DFT results

compound	space group	system	theory	remark	result	experiment
monoclinic MgGeSb2O8	C2/m	-	HSE06	-	ΔEf -1.5 eV/atom	-
orthorhombic MgZn3Se3Te	Pmm2	-	HISS	without LO-TO splitting	ω_max(Γ) 324 cm⁻¹	-
tetragonal Cs2Li2SeTe	P4mm	-	PBEsol+D3(BJ)	-	ΔEf -1.3 eV/atom	-
WRuAg2	Amm2	-	PET-OMat-S (machine-learned potential)	without LO-TO splitting	ω_max(Γ) 215 cm⁻¹	-
orthorhombic Bi2OS2	Cmc21	-	mBEEF	-	ΔEf -0.6 eV/atom	-
tetragonal CsNaZn2P2	P4mm	-	PBEsol	-	frequency of the lowest Γ-point optical mode (negative values denote imaginary frequencies) 64.12 cm⁻¹	-
rhombohedral Ga2Al3N5	R3m	-	PBEsol	-	total (electronic + ionic) dielectric constant 9	-
SbAlPAs	P-4m2	-	rMS-RPBEl	-	mean atomic volume 27 A^3/atom	-
orthorhombic CaMgHgF6	Imm2	-	r2SCAN	without LO-TO splitting	ω_max(Γ) 414 cm⁻¹	-
monoclinic stannous chloride (SnCl2)	C2/m	-	rVV10	-	mean atomic volume 28 A^3/atom	SnCl2 (Pnma): volume = 26.49 Å³/atom (diffraction)
rhombohedral fluorine (F)	R-3m	at 6 GPa	PBEsol+D3	-	frequency of the lowest Γ-point optical mode (negative values denote imaginary frequencies) 58.06 cm⁻¹	-
tetragonal LaCoBN	P4/nmm	-	MACE-MPA-0 (machine-learned potential)	-	frequency of the lowest Γ-point optical mode (negative values denote imaginary frequencies) 98.01 cm⁻¹	-